compound	symmetry	system	functional	remark	ionization potential [eV]	experiment
Ca$_3$BN$_3$	P4/mmm, #123	(1 0 0)-oriented surface, half a plane of Ca$_2$N termination above CaBN$_2$, from the bulk band edges	DFT (r2SCAN)	The ionisation energy lies outside the usual range, so it may be wrong	1.73	-
Ba5As3	P63/mcm	(10-11) surface, ending in BaAs over Ba, from the bulk band edges	r2SCAN+rVV10	-	2.76	-
VSiF$_6$	R$\bar{3}$, #148	(01$\bar{1}$2)-oriented surface, F termination above 2 F, from the bulk band edges	hybrid DFT (HSE06)	-	6.47	-
SrTiO3	R-3c	(10-11) surface, ending in half a plane of SrO over O, from the bulk band edges	hybrid DFT (HSE06)	-	6.95	SrTiO3 (cubic perovskite, Pm-3m): ionisation energy = 7.5 eV ((001) face, photoelectron spectroscopy)
ZnCdSe$_2$	P3m1, #156	(10$\bar{1}$2)-oriented surface, half a plane of Se termination above Zn, from the bulk band edges	hybrid DFT (HSE06)	-	6.76	-
Sn$_2$PtRuNb$_2$	I$\bar{4}$2d, #122	(1 0 1)-oriented surface, half a plane of NbSn termination above Pt, NbSn and Ru, from the bulk band edges	hybrid DFT (HSE06)	-	4.74	-
W$_2$InLiO$_8$	C2/c, #15	(1 1 0)-oriented surface, O termination above O, from the bulk band edges	hybrid DFT (HSE06)	-	9.71	-
TiBa$_2$O$_4$	P2$_1$/c, #14	(0 1 0)-oriented surface, half a plane of Ba$_2$O$_2$ termination above Ba, 2 O, Ti, O, O, Ti, 2 O, Ba and Ba$_2$O$_2$, from the bulk band edges	DFT (r2SCAN)	-	4.51	-
Zn$_3$MgSe$_4$	P$\bar{4}$3m, #215	(1 0 0)-oriented surface, half a plane of Zn termination above 2 Se, from the bulk band edges	DFT (r2SCAN)	-	5.88	-
CrBr$_3$	R$\bar{3}$, #148	(10$\bar{1}$7)-oriented surface, Br termination above Br, Br, Cr, Br and Cr, from the bulk band edges	hybrid DFT (HSE06)	-	7.83	-
Mg$_3$N$_2$	R$\bar{3}$c, #167	(10$\bar{1}$1)-oriented surface, half a plane of Mg termination above N, Mg and Mg, from the bulk band edges	hybrid DFT (HSE06)	-	4.94	-
Cs$_3$AsSe$_4$	Pnma, #62	(0 1 1)-oriented surface, Se termination above Cs, from the bulk band edges	hybrid DFT (HSE06)	-	5.28	-
BeK$_2$F$_4$	Pnma, #62	(0 0 1)-oriented surface, K termination above 2 F, from the bulk band edges	DFT (r2SCAN)	-	7.28	-
Tl$_2$CS$_3$	C2/c, #15	(0 0 1)-oriented surface, S termination above Tl, from the bulk band edges	hybrid DFT (HSE06)	-	4.94	-
RbSbO$_2$	C2/c, #15	(1 1 $\bar{1}$)-oriented surface, O termination above Sb, from the bulk band edges	DFT (r2SCAN)	-	5.13	-
ZrBaSi$_2$O$_7$	P2$_1$/c, #14	(1 0 0)-oriented surface, O termination above O and Si, from the bulk band edges	DFT (r2SCAN)	-	7.28	-